Calculated properties

Formula	Space group	System	Functional	Remark	Result	expt.
Li9BiSb2	Immm	+0.75% biaxial strain in the (001) plane	DFT (LDA)	-	computed bandgap 0.6 eV	-
ε-Fe	-	spins up-up-down	DFT-PBEsol	-	average volume per atom 10 A^3/atom	Fe (Im-3m): volume 11.64 Å³/atom (10 K, diffraction)
monoclinic ZnAg2SiS4	Pc	-	DFT-r2SCAN	-	average volume per atom 21 A^3/atom	-
post-aragonite CaCO3	Pmmn	-	M08-HX	-	computed direct band gap 9.713 eV	-
tetragonal Sn2GePb	I-42d	+1.5% uniaxial strain along [001]	DFT (LDA)	-	electronic DOS in a window of about ±0.2 eV centered on the Fermi energy 0.135 states/eV per atom	-
hexagonal Al5Mo	P6322	-	r²SCAN-L	-	electronic DOS in a window of about ±0.4 eV centered on the Fermi energy 0.192 states/eV per atom	-
Co4CuSe8	F-43m	-	DFT-r2SCAN	-	average volume per atom 19 A^3/atom	-
monoclinic Zr5VC6	C2/m	-	DFT-HSE06	doubtful: it includes the strain energy of another functional's geometry	enthalpy of formation -0.9 eV per atom	-